Calculated properties

Ag2GeTe2S (space group Cmc21), at 1 GPa by PET-OMat-S+D3(BJ) (machine-learned potential) (remark: without LO-TO splitting) -> highest-frequency Γ mode without LO–TO splitting 327 1/cm
Sc₆Ga₂C (space group Fm3̄m) by PBEsol (remark: without LO-TO splitting) -> highest-frequency Γ mode without LO–TO splitting 555 1/cm
MgZn₃Se₂Te₂ (space group P3m1) by PBEsol (remark: without LO-TO splitting) -> highest-frequency Γ mode without LO–TO splitting 303 1/cm
baddeleyite-type titania, +3% shear strain between [100] and [010] by PBEsol (remark: without LO-TO splitting) -> highest-frequency Γ mode without LO–TO splitting 784 1/cm [expt.: unstrained TiO2 (rutile, P42/mnm): highest zone-centre phonon 826 cm⁻¹ (B2g, highest Raman-active mode)]
PdNO₂F₆ (space group Cmmm), at 1.5 GPa by HSE06+D3(BJ) (remark: without LO-TO splitting) -> highest-frequency Γ mode without LO–TO splitting 2519 1/cm
SiSSe (space group Cc) by PBEsol (remark: without LO-TO splitting) -> highest-frequency Γ mode without LO–TO splitting 511 1/cm
Sr₆Ag₃AlSn₂ (space group C2), +1% uniaxial strain along [001] by r2SCAN (remark: without LO-TO splitting) -> highest-frequency Γ mode without LO–TO splitting 216 1/cm
Ta3Se (space group Pm-3n) by r2SCAN (remark: without LO-TO splitting) -> highest-frequency Γ mode without LO–TO splitting 243 1/cm
Sc₃In₂AlN₆ (space group Amm2) by SevenNet-l3i5 (machine-learned potential) (remark: without LO-TO splitting) -> highest-frequency Γ mode without LO–TO splitting 597 1/cm
RbSr2TaO5 (space group Immm) by PBEsol (remark: without LO-TO splitting) -> highest-frequency Γ mode without LO–TO splitting 696 1/cm
Na₂SiTeO₆ (space group R3) by r2SCAN (remark: without LO-TO splitting) -> highest-frequency Γ mode without LO–TO splitting 746 1/cm
CsRbTe (space group P4₂/mmc) by PET-OMAD-S (machine-learned potential) (remark: without LO-TO splitting) -> highest-frequency Γ mode without LO–TO splitting 84 1/cm
TiSnTe₄ (space group P222₁) by PET-MAD-S 1.6 (machine-learned potential) (remark: without LO-TO splitting) -> highest-frequency Γ mode without LO–TO splitting 266 1/cm
Na2TeF6 (space group P-31m) by LDA+U (remark: without LO-TO splitting) -> highest-frequency Γ mode without LO–TO splitting 516 1/cm
wolframite-type zinc molybdate by MACE-MPA-0 (machine-learned potential) (remark: without LO-TO splitting) -> highest-frequency Γ mode without LO–TO splitting 817 1/cm [expt.: highest zone-centre phonon 878 cm⁻¹ (powder, FT-Raman)]
C54 TiGe2 (space group Fddd), -2% biaxial strain in the (100) plane by PET-OMat-S (machine-learned potential) (remark: without LO-TO splitting) -> highest-frequency Γ mode without LO–TO splitting 321 1/cm